According to PBEsol, the Cd4HgO5(001) surface (space group I4/m, #87) (9.4 Å slab) has a surface energy σ of 0.65 J/m2. At the PBEsol level, Co_Pt (site 2 of 2) in FePt3 (space group P4/mmm, #123) (1 out of 24) shows a density of electronic states g(E) within roughly 0.4 eV on either side of the Fermi level of 0.926 states/eV per atom, a spin polarization near E_F of 0.43 % and a maximum site-projected spin moment of 3.295 μ_B. According to HSE06, the ScHfIr2(100) surface (space group I4/mmm, #139) (6.6 Å slab) has a density of electronic states g(E) within roughly 0.2 eV on either side of the Fermi level of 0.485 states/eV per atom. According to r2SCAN, the GaTaO4(110) surface (space group C2/m, #12) (7.2 Å slab) has an EA of 3.14 eV. At the r2SCAN+rVV10 level, MgNi (space group P63/mmc) shows a density of electronic states g(E) within roughly 0.4 eV on either side of the Fermi level of 0.724 states/eV per atom. At the PBEsol level, Ga_Zn (site 1 of 2) in MgZn4 (space group C2/m, #12) (1 out of 24) shows a unit-cell parameter a of 8.638 Å, a b of 4.051 Å, a c-axis lattice parameter of 6.131 Å, an average of the 12 shortest interatomic distances from the doping site of 2.826 Å and a volume change per atom of 0.744 %. At the HSE06 level, V_Pt^× (site 2 of 2) in Pt6PdNi8 (space group C2/m, #12) (vs. pure elements, 30 atoms/cell) (remark: doubtful: it includes the strain energy of another functional's geometry) shows a formation energy E_f of 1.01 eV. According to evGW0@r2SCAN, S_O (site 1 of 3) in Sr2SnO4 (space group P42/ncm, #138) (1 out of 16) has a calculated largest energy gap near the Fermi level of 4.205 eV and a calculated HOMO-LUMO energy gap ΔE_HL of 4.205 eV. Experimentally, undoped Sr2SnO4 (Cmce) has an optical gap of 4.6 eV (roughly, at an unstated temperature, by optical absorption). According to r2SCAN, Sn substituting for Ge in Cu2GeS2Se (space group Imm2) (1 in 5) has a density of electronic states g(E) within roughly 0.4 eV on either side of the Fermi level of 0.082 states/eV per atom. At the PET-OMAD-S (machine-learned potential) level, V_Ru^× (site 2 of 2) in Nb5Ru3 (space group P4/mmm, #123) (Ru-rich limit, 32-atom supercell) shows a formation energy E_f of 2.02 eV. At the r2SCAN level, the VPd(100) surface (space group Pnma, #62) (4.6 Å slab) shows a calculated E_g of 0.00 eV. According to r2SCAN, the Nb2NiGe2(001) surface (space group C2/m, #12) (8.2 Å slab) has a surface energy σ of 1.90 J/m2. According to r2SCAN, La8Al2Sb2Se3S (space group C2/m, #12) has a crystallographic density D_x of 5.597 g/cc, an average nearest-neighbour interatomic distance of 3.109 Å, a unit-cell parameter a of 15.50 Å, a b of 8.739 Å, a c-axis lattice parameter of 9.033 Å and a ∠(a, c) of the conventional cell of 125.6 °. According to PBEsol+D3(BJ), KBiTe2 (space group R-3m, #166) (remark: doubtful: it includes the strain energy of another functional's geometry) has a formation energy per atom of -0.57 eV/atom. According to PET-MAD-S 1.6+D3(BJ) (machine-learned potential), the GaVO4(001) surface (space group C2/m, #12) (18.6 Å slab) has a surface energy σ of 0.60 J/m2. According to HSE06, the orthorhombic Cu2CdGeSe4(010) surface (13.7 Å slab) has a calculated E_g of 1.02 eV. In the lab, bulk Cu2CdGeSe4 (orthorhombic, Pmn21) shows a band gap of 1.2 eV. According to GAM, Mn2Hf3S8 (space group C2/m, #12) has a maximum site-projected spin moment of 4.471 μ_B. According to r2SCAN, the CaLa2ZrO6(010) surface (space group P21/c, #14) (6.0 Å slab) has a surface energy σ of 1.10 J/m2. According to r2SCAN, Sb_Ag^× in Pd6AgSb (space group P4/mmm, #123) (supercell size: 32 atoms) has a mean outward relaxation of the nearest neighbours around the defect of -0.020 Å and a max. displacement of host atoms of 0.049 Å. At the PBEsol level, the Na2HgSnSe4(100) surface (space group I-4, #82) (13.5 Å slab) shows a surface energy σ of 0.18 J/m2. At the vdW-DF2 level, the Ba4ZnO(001) surface (space group Cmcm, #63) (10.7 Å slab) shows a density of electronic states g(E) within roughly 0.2 eV on either side of the Fermi level of 0.807 states/eV per atom. According to PET-OMat-S (machine-learned potential), Ag_Mg (6-fold site) in CaMg4Rh (space group Pmma, #51) (1 out of 16) has a substitution energy E_sub of 0.06 eV. According to LDA, the Sc3Zr2N4(10-11) surface (space group R-3m, #166) (5.5 Å slab) has a density of electronic states g(E) within roughly 0.2 eV on either side of the Fermi level of 0.782 states/eV per atom. According to r2SCAN+SOC, TiPd2 (space group I4/mmm, #139) has a density of electronic states g(E) within roughly 0.4 eV on either side of the Fermi level of 0.595 states/eV per atom. According to LDA, Mo_Cr in C11b Cr2Al (space group I4/mmm, #139) (25% Mo substitution) has a density of electronic states g(E) within roughly 0.4 eV on either side of the Fermi level of 0.759 states/eV per atom. According to LDA, Co substituting for Cr in NaCrSe2 (space group P-3m1) (1 in 9) has a net spin magnetic moment per cell of 24 μ_B and a maximum site-projected spin moment of 3.345 μ_B. According to HISS, the (100) surface of ScNbSi (space group I4/mmm) (7.7 Å film) has a density of electronic states g(E) within roughly 0.2 eV on either side of the Fermi level of 0.802 states/eV per atom. According to LDA, the TaPt8(001) surface (space group I4/mmm, #139) (5.9 Å slab) (remark: doubtful: it includes the strain energy of another functional's geometry) has a surface energy σ of 2.92 J/m2. At the GFN1-xTB (tight binding) level, V_Si^× (site 5 of 6) in Si11C (space group P-4m2, #115) (supercell size: 48 atoms) shows a density of electronic states g(E) within roughly 0.4 eV on either side of the Fermi level of 0.274 states/eV per atom. According to LDA, Sn2Pb3STe4 (space group Imm2, #44) (remark: doubtful: the gap is so narrow that the bands may be inverted) has a direction-averaged hole mass m_h (harmonic mean) of 0.101 m0. According to r2SCAN, Mn3SnC (space group Pm-3m) has a density of electronic states g(E) within roughly 0.4 eV on either side of the Fermi level of 0.593 states/eV per atom, a spin polarization near E_F of -27.43 % and a maximum site-projected spin moment of 3.418 μ_B. Experiment gives Mn3SnC (Pm-3m) an ordered moment of 2.4 μB (cubic antiperovskite, powder, for Mn, neutron diffraction). According to LDA, a (100) surface slab of BaFeSi3 (slab thickness of about 8 Å, indexed in the ordered cell, Fe atoms nearest the surface replaced with Cu) has a density of electronic states g(E) within roughly 0.2 eV on either side of the Fermi level of 0.504 states/eV per atom.